{"formula": "MnPd2", "sg": "Pnma", "xc": "r²SCAN", "shear modulus [GPa]": 61, "elastic modulus [GPa]": 161}
{"formula": "Y2Ni2Ga7Ge(015)", "sg": "Amm2", "case": "spin-paired calculation", "xc": "r²SCAN", "E_surf [J/m2]": 1.1}
{"formula": "Zn4MnS5", "sg": "P3m1", "xc": "r²SCAN", "magnetic moment per atom [μ_B/atom]": 0.0}
{"formula": "CaZrN2", "sg": "I4_1/amd", "xc": "r²SCAN", "density [g/cm3]": 5.03, "E_compound − E_competing phases [meV atom⁻¹]": 91, "crystal binding energy relative to isolated atoms [eV/atom]": 6.01}
{"formula": "MgRhGe2", "sg": "Cmcm", "case": "(170) surface", "xc": "r²SCAN", "E_surf [J/m2]": 1.0}
{"formula": "Hf6ON", "sg": "R-3", "xc": "r²SCAN", "bulk modulus [GPa]": 159}
{"formula": "In2BiSe(001)", "sg": "I4_1/amd", "xc": "r2SCAN+rVV10", "E_surf [J/m2]": 0.4}
{"formula": "Ni2In-type Rb2S", "sg": "P6_3/mmc", "xc": "r²SCAN", "density [g/cm3]": 3.44, "E_compound − E_competing phases [meV atom⁻¹]": 56, "crystal binding energy relative to isolated atoms [eV/atom]": 2.64, "lab value": "Rb2S (Fm-3m): density = 2.91 g/cm³ (293 K), cohesive energy = 191.1 kcal/mol (experimental atomization energy per formula unit)"}
{"formula": "Ba2Zn", "sg": "I4/mmm", "xc": "optB86b-vdW", "E_form [eV/atom]": -0.2}
{"formula": "CsCl-type ScPt", "xc": "revTPSS", "volume per atom [A^3/atom]": 17, "lab value": "volume = 17.48 Å³/atom (diffraction)"}
{"formula": "ScCoSn", "sg": "Pnma", "xc": "r²SCAN", "E_form [eV/atom]": -0.5}
{"formula": "BaCd2Cl6", "sg": "P-31m", "xc": "AFQMC on cohesion (with the RPA's size correction)", "AFQMC cohesive energy [eV/atom]": 3.24, "fraction of the cohesive energy due to electron correlation [%]": 25.8}